At the SevenNet-0 (machine-learned potential) level, monoclinic Sn₆S₅Se [P2/m, monoclinic] (remark: without LO-TO splitting) shows a top optical phonon of 231 cm⁻¹.
At the PBE level, a 2D sheet of AlN (aluminum nitride) (remark: without LO-TO splitting) shows a top optical phonon of 863 cm⁻¹.
When CsO2 (I4/mmm) is measured, the highest zone-centre phonon is 1137 cm⁻¹ (300 K, Raman). According to PBEsol, tetragonal CsO2 [I4/mmm] (remark: without LO-TO splitting) has a top optical phonon of 1189 cm⁻¹.
At the SevenNet-l3i5 (machine-learned potential) level, rhombohedral RbSbF₆ (rubidium hexafluoroantimonate) [R-3, rhombohedral] (remark: without LO-TO splitting) shows a top optical phonon of 611 cm⁻¹.